| Crystal | Symmetry | Functional | Result | experiment |
|---|---|---|---|---|
| rock-salt CaSe | Fm-3m | vdW-DF-cx | bulk modulus B0 52 GPa | bulk modulus 51 GPa (equation of state) |
| orthorhombic BaEu2ZnO5 | #62 | r2SCAN0 | V/N 14.3 Å^3/atom | volume 14.48 Å³/atom (diffraction) |